Simulation summary

nickel iron fluoride (Ni2FeF6) (space group P21/c, no. 14) / r2SCAN+U / shear modulus: 41 GPa / Young's modulus E: 110 GPa
NaBaCdGaS4 (space group I-4, no. 82) / r²SCAN (remark: without LO-TO splitting) / highest-frequency Γ mode without LO–TO splitting: 348 1/cm
Th3P4-type La3Se4 / r2SCAN, quasi-harmonic to first order / average linear CTE at room temperature (r2SCAN): 16.7 ppm/°C / average linear thermal expansion coefficient from 300 to 1000 K calculated with r2SCAN: 17.2 ppm/°C / thermodynamic Gruneisen parameter γth at room temperature from the r2SCAN meta-GGA: 2.16 / thermal pressure coefficient αK_T at room temperature calculated with r²SCAN: 3.29 MPa/K
La3Mg2P2S2 (space group R-3m) / r2SCAN+rVV10 / formation enthalpy: -1.74 eV atom⁻¹
LiCu2Sn (space group Pmmn), (101) surface / r²SCAN / E_surf: 0.85 J m-2
Zn3Si2O7 (space group C2221, no. 20), temperature: 300 / r²SCAN / r2SCAN Boltzmann-transport lattice thermal conductivity κl along the best-conducting direction at room temperature: 11.74 W/(m·K) / isotopically pure average lattice thermal conductivity at room temperature (r2SCAN, BTE): 10.81 W/(m·K) / τ_4ph⁻¹/τ_tot⁻¹ for heat-carrying modes (r2SCAN-BTE, T = 300 K): 8.5 % / MFP below which phonons contribute 50% of κ_lat at room temperature (r²SCAN, BTE): 100.4 nm / κph,a (300 K, r2SCAN BTE): 11.15 W/(m·K) / r2SCAN lattice thermal conductivity κL in the b direction at room temperature from the phonon Boltzmann equation: 8.74 W/(m·K)
barium copper oxide (BaCu14O8) (space group Pban, no. 50) / r2SCAN+U / formation enthalpy: -0.78 eV atom⁻¹
Lu2PtTe (space group R-3m) / r²SCAN / theoretical density: 10.82 g/cm³ / energy relative to competing phases: 55 meV atom⁻¹ / crystal binding energy relative to isolated atoms: 5.47 eV atom⁻¹ / N(EF): 0.51 per eV per atom
BeCo2O4 (space group Fd-3m) / r2SCAN+U / shear modulus: 148 GPa / Young's modulus E: 371 GPa
zinc manganese nitride (ZnMn4N5) (space group I4/m, no. 87), (110)-oriented surface / r²SCAN / E_surf: 1.37 J m-2
lithium copper zinc silicide (Li19Cu2Zn3Si8) (space group P-4, no. 81), wavelength: 633, thickness: 10 / PBEsol / a*: -11 / CIELAB yellow-blue coordinate b*: -18 / metric chroma (C*): 21 / solar absorptivity of a planar surface: 42 % / luminous transmittance in daylight (10 nm film): 55 % / width of the photon-energy range with indefinite permittivity: 0.00 eV
MoNCl (space group Pmmn, no. 59) / r²SCAN / formation enthalpy: -0.72 eV atom⁻¹
TeO2 (space group Fdd2) / HSE06 / electronic dielectric constant: 4.10 / minimum optical phonon frequency at q = 0: 68 1/cm / maximum zone-center phonon frequency with LO-TO splitting: 806 1/cm; vs measured: TeO2 (alpha, tetragonal paratellurite, P41212): electronic permittivity 5.38 (single crystal, along c, 300 K, FT-IR reflectance)
actinium chromium oxide (AcCrO3) (space group Pm-3m, no. 221) / r²SCAN / magnetization M: 0.00 μB per atom
Na4AuBi intermetallic (space group I41/amd, no. 141) / r²SCAN / theoretical density: 4.34 g/cm³ / energy relative to competing phases: 111 meV atom⁻¹ / crystal binding energy relative to isolated atoms: 2.02 eV atom⁻¹
wolframite-type magnesium tungsten oxide (space group P2/c, no. 13) / r2SCANh / electronic dielectric constant: 3.95 / minimum optical phonon frequency at q = 0: 99 1/cm / maximum zone-center phonon frequency with LO-TO splitting: 942 1/cm
Pb3Cd2O8 (space group P63mc) / r²SCAN / shear modulus: 30 GPa / Young's modulus E: 83 GPa
lithium ruthenium silicide (LiRu2Si) (space group Fm-3m, no. 225), spin-orbit: if heavy / r2SCAN with the coupling to phonons / Sommerfeld coefficient γ (r2SCAN, SOC-corrected where applicable): 14.73 mJ/(mol K²)
BiCuSn3Se5 (space group P3m1) / HSE06 / calculated E_gap: 0.20 eV
calcia / r2SCAN, quasi-harmonic to first order / average linear CTE at room temperature (r2SCAN): 11.6 ppm/°C / average linear thermal expansion coefficient from 300 to 1000 K calculated with r2SCAN: 12.9 ppm/°C / thermodynamic Gruneisen parameter γth at room temperature from the r2SCAN meta-GGA: 1.57 / thermal pressure coefficient αK_T at room temperature calculated with r²SCAN: 3.94 MPa/K; vs measured: linear thermal expansion coefficient 13.8 10⁻⁶/K (cubic, 293 to 1273 K), Grüneisen parameter 1.31
HfTa4WGa4 intermetallic (space group P4/m, no. 83) / r2SCAN+rVV10 / calculated E_gap: 0.00 eV
GeSiB23As23 (space group P3m1, no. 156), temperature: 300 / Boltzmann equation in r2SCAN+rVV10 / average phonon linewidth-to-frequency ratio at room temperature from the Boltzmann transport equation with r2SCAN: 0.04 %
strontium platinum silicide (SrPt2Si) (space group R-3m, no. 166), (01-15)-oriented surface / r²SCAN / E_surf: 1.06 J m-2
strontium molybdenum oxide (Sr2MoO4) (space group Immm, no. 71) / r2SCAN+U (remark: the magnetic order is undecided) / magnetization M: 0.00 μB per atom
BaNbO2N (space group P4mm) / r2SCANh / calculated E_gap: 2.65 eV; vs measured: BaNbO2N (alloy, Pm-3m): band gap 1.8 eV (optical absorption edge)
K2TaAsO6 (space group Fm-3m) / r²SCAN / electronic dielectric permittivity εel (r2SCAN meta-GGA): 4.53
niobium beryllium silicide (Nb3Be2Si2) (space group Immm, no. 71) / r²SCAN / formation enthalpy: -0.61 eV atom⁻¹
lutetium cadmium sulfide (Lu2CdS4) (space group Fd-3m, no. 227) / r2SCAN+rVV10 with independent particles and HSE06's gap, at long wavelengths / zero-frequency birefringence at the independent-particle level: 0.000 / static refractive index in the independent-particle approximation: 2.37
TaVMn2 intermetallic (space group Fm-3m, no. 225), (211)-oriented surface, no spin / r²SCAN / E_surf: 3.58 J m-2
MnAl2GeO6 (space group R3) / r2SCAN+U / theoretical density: 4.92 g/cm³
mercury niobium sulfide (HgNbS2) (space group P63/mmc, no. 194) / rev-vdW-DF2 / calculated E_gap: 0.00 eV
TiCoRuAl (space group F-43m), gap: HSE06, wavelength: 365, period: 100, width: 30, height: 150 / PBEsol, with independent particles / film refractive index at 365 nm: 3.57 / thin-film extinction coefficient (k) at λ = 365 nm: 3.57